Simulation summary

Formula; Space group; System; Theory; Volume [Å3/atom]; observed
M-fergusonite SmNbO₄; -; -; r²SCAN; 12.9; -
Li₁₁O₄(PO₄); #3; -; r²SCAN; 8.8; -
(NO₂)ClF₄; #140; -; r2SCAN+D4; 14.0; -
HoCuSnCl₆; #143; -; r²SCAN; 29.3; -
AlGeO₃; #162; -; r2SCAN+rVV10; 11.6; -
Ba₂AuP₇; #11; -; r2SCAN+rVV10; 25.2; -
Bi2Ti2Po2S3; P-6m2; -; LDA; 23.0; -
Th2Al2C3; C2/m; -; PBEsol; 15.4; -
Ba2CdWO6; R-3; -; HSE06; 14.6; -
CsBeH₃; #71; -; r2SCAN+rVV10; 18.7; -
YTh₂C; #164; no spin; r²SCAN; 27.3; -
MgZnSi₂O₆; #60; -; r²SCAN; 11.0; -
Li₃AgB₄; #187; -; r2SCAN+rVV10; 10.6; -
NaNi₂O₄; #6; -; r²SCAN; 10.8; -
BaCd₃In₂; #191; -; PBE; 28.9; -
Rb₇Au₃W₂O₈; #111; -; r2SCAN+rVV10; 28.2; -
SrSiS₂; #11; -; r²SCAN; 27.6; -
Hg₂SbF₆; #12; -; r2SCAN+D4; 17.6; -
CsBiAsF₇; #1; -; PBE0; 20.6; -
Na₂Ca₂N; #166; -; optB86b-vdW; 27.8; -
SrPt₂Sb₂; #129; -; r²SCAN; 23.4; -
RhSi₂P₂; #14; -; r²SCAN; 16.0; -
RbBiSbF₇; #4; -; r²SCAN; 18.2; -
TaVH₄; #156; -; r²SCAN; 7.0; -
CsRuCuAs₂; #119; -; r²SCAN; 24.1; -
BaIn₂Br₄; #5; -; r2SCAN+rVV10; 33.3; -
LaAgO₂; #14; -; r²SCAN; 17.2; -
NaLiPt₂; #44; -; r²SCAN; 15.2; -
CrO(OH); R3m; -; r2SCAN+rVV10; 8.6; volume = 8.56 Å³/atom (300 K, diffraction)
LaTeCl; #62; -; HSE06+D3; 27.0; -
Li₆TlGe; #123; -; r²SCAN; 16.5; -
CrIrPtBe; P4mm; -; PBEsol; 12.1; -